DFT results

- half-Heusler YNiBi: r2SCAN volume 22 Å³/atom
- Te2MoO9 (space group No. 65): SevenNet-0 (machine-learned potential) volume 15 Å³/atom
- Li2TaNbO6 (space group No. 146): PBE volume 11 Å³/atom
- NbMo3C2N2 (space group No. 156), (0001) biaxial strain, ε = +2.4%: PBE volume 11 Å³/atom
- RbMnTe2 (space group I-4m2), +2% biaxial strain in the (100) plane: PBE volume 36 Å³/atom
- wurtzite gallium phosphide, (0001) biaxial strain, ε = +1%: GFN1-xTB (tight binding) volume 23 Å³/atom; vs observed: unstrained GaP (F-43m): volume = 20.24 Å³/atom (diffraction)
- In3GaAl4O12 (space group No. 146), at a pressure of 5 GPa: PBEsol volume 10 Å³/atom
- NiAs-type titanium monoantimonide (space group No. 194): r2SCAN volume 22 Å³/atom; vs observed: volume = 22.91 Å³/atom (diffraction)